L11 CoPt (R-3m, No. 166), uniaxial strain ∥ [0001]: -3% / SevenNet-0 (machine-learned potential) / strain energy 9.439 meV atom⁻¹ / tension-positive uniaxial stress -7.066 GPa
Ta5VC4 (P-3m1, No. 164) / DFT (PBE) / D(E) averaged from about 0.2 eV below to about 0.2 eV above E_F 0.640 states/eV per atom
YScTaNbO8 (P2, No. 3), uniaxial strain ∥ [001]: -2.4% / PET-OMat-S (machine-learned potential) / strain energy 4.513 meV atom⁻¹ / tension-positive uniaxial stress -4.727 GPa
Sc5In2N7 (C2/m, No. 12), C2/m atomic arrangement with 33% mixed pairs / PW91 / calculated band gap 0.70 eV
CdZnS2 (P-4m2, No. 115) / DFT (PBEsol) (remark: without LO-TO splitting) / ω_max(Γ) 305 cm^-1
Ca2TiSnO6 (R3m, No. 160) / MACE-MPA-0 (machine-learned potential) (remark: without LO-TO splitting) / ω_max(Γ) 807 cm^-1
HgZnS2 (P-6m2, No. 187) / DFT (PBEsol) / lattice parameter a 4.169 Å / length of lattice vector c 5.957 Å / ρ 6.113 g/cm3 / mean distance to the closest neighbouring atom 2.407 Å
SnSiO4 (F-43m) / LAK / formation energy from the elements -2.23 eV atom⁻¹
CaMnSb2 (P4/nmm, No. 129) / DFT (PBE) / largest single-site spin moment (m_max) 3.620 μ_B
Fe2Co3Au3 (P-4m2), on the lattice of Fe2Co3Cu3 / DFT (PBEsol) / largest single-site spin moment (m_max) 2.668 μ_B
Ba3ZrSn2O9 (Cmmm, No. 65) / rigid-ion Morse (force field) / lowest zone-center optical phonon frequency (negative if imaginary) 95.31 cm^-1
Cu2ScAlO4 (C2/m, No. 12) / PBEsol+U / electron effective mass 0.60 m_0
tin dioxide (P3221, No. 154) / HSE03 / calculated band gap 3.09 eV; vs expt.: SnO2 (P42/mnm): band gap 3.6 eV (300 K, optical)
KScO2 (R-3m, No. 166), ε_biax = +0.8% in the (0001) plane / MACE-MPA-0 (machine-learned potential) / strain energy 1.565 meV atom⁻¹ / average in-plane normal stress (+ tensile, − compressive) 2.186 GPa
AgBiO2 (P4mm, No. 99) / DFT (PBE) (remark: without LO-TO splitting) / ω_max(Γ) 359 cm^-1
SnGeO4, 2D form, uniaxially strained by +1.6% along a shortest lattice vector / PBE+D3(BJ) (remark: without LO-TO splitting) / ω_max(Γ) 575 cm^-1
BaEuSi4 (P-3m1, No. 164) / DFT (PBE) / magnetic moment per atom 1.15 μ_B/atom
CaPbPBr (Pmm2, No. 25) / LAK / volume per atom 39.3 Å³ per atom
ZrWC (P3m1, No. 156) / DFT (PBEsol) / lowest zone-center optical phonon frequency (negative if imaginary) 132.6 cm^-1
CuFeP2O7 (C2, No. 5) / DFT (PBEsol) / volume per atom 10.8 Å³ per atom
Fe3Co2Ni (P4/mmm, No. 123) / WC / D(E) averaged from about 0.2 eV below to about 0.2 eV above E_F 0.999 states/eV per atom / spin polarisation of the electronic states near the Fermi level -71.59 % / largest single-site spin moment (m_max) 2.739 μ_B
VCoSi (F-43m) / DFT (r2SCAN) (remark: without LO-TO splitting) / ω_max(Γ) 373 cm^-1
Si3Sn (P-4m2, No. 115) / DFT (PBE) / G_H 46.97 GPa / Hill Young's modulus E_H 115.2 GPa / elastic tensor component C11 140.0 GPa / elastic tensor component C12 23.53 GPa / elastic tensor component C13 46.37 GPa
chalcopyrite MgSiAs2 (I-42d) / PBE+D3 / calculated E_g^dir 1.500 eV; vs expt.: optical gap 1.83 eV (at an unstated temperature)